{"compound": "CoSi", "space_group": "C2/m", "method": "SCAN+rVV10", "calculated band gap [eV]": 0.0}
{"compound": "PNBr2", "space_group": "Cmc21", "method": "MS1", "remark": "doubtful: it includes the strain energy of another functional's geometry", "formation energy [eV/atom]": -0.4}
{"compound": "ScAlTe2", "space_group": "P-6m2", "system": "2/2 superlattice", "method": "HSE", "calculated band gap [eV]": 0.0}
{"compound": "PdCuSe4", "space_group": "P2/m", "method": "HSE", "density of states within about 0.4 eV of the Fermi level [states/eV per atom]": 0.307}
{"compound": "ZnCdSe2", "space_group": "R3m", "system": "1 + 1 superlattice", "measured": "ZnCdSe2 (alloy, F-43m): band gap 2.1 eV (experimental value quoted from Adachi's 2009 compilation)", "method": "BLYP", "calculated band gap [eV]": 0.5}
{"compound": "SrCaAg2As2", "space_group": "P-3m1", "method": "MS2", "calculated band gap [eV]": 0.0}
{"compound": "MoNi3Pd4", "space_group": "P-4m2", "method": "r²SCAN", "volume [Å³/atom]": 13}
{"compound": "Nb2Ta2Co6AgIr", "space_group": "R3m", "system": "1/1 superlattice", "method": "r2SCAN+rVV10", "density of states within about 0.4 eV of the Fermi level [states/eV per atom]": 1.266}
{"compound": "Sc4Os3Ru3Co2", "space_group": "R-3m", "system": "2/2 superlattice", "method": "BEEF-vdW", "density of states within about 0.4 eV of the Fermi level [states/eV per atom]": 0.983, "spin polarisation near the Fermi level [%]": -20.75, "largest spin moment on one atom [μB]": 0.881}
{"compound": "cubic CaGeO3 perovskite", "method": "HISS", "calculated band gap [eV]": 4.1}
{"compound": "HfZrNi2Au2Si4", "space_group": "P-4m2", "system": "2 + 2 superlattice", "method": "vdW-DF", "remark": "doubtful: it includes the strain energy of another functional's geometry", "formation energy [eV/atom]": -0.3}
{"compound": "NiPtO4", "space_group": "P-3m1", "system": "1/1 superlattice", "method": "HSE", "hole mass (harmonic mean over directions) [m_e]": 1.883}
{"compound": "ScTi3P2", "space_group": "I4mm", "method": "PET-OMAD-S (machine-learned potential)", "formation energy [eV/atom]": -1.2}
{"compound": "BiSbNb2O8", "space_group": "Cm", "system": "1/1 superlattice", "method": "r2SCAN+rVV10", "formation energy [eV/atom]": -2.4}
{"compound": "TaMo2", "space_group": "Fd-3m", "method": "PBEsol+DMFT", "largest lasting moment of a d shell in the paramagnet [μB]": 0.074, "largest instantaneous moment of a d shell [μB]": 1.747, "mass enhancement of the quasiparticles": 1.066}
{"compound": "Ni2Sn3", "space_group": "P-3m1", "method": "HSE", "volume [Å³/atom]": 19}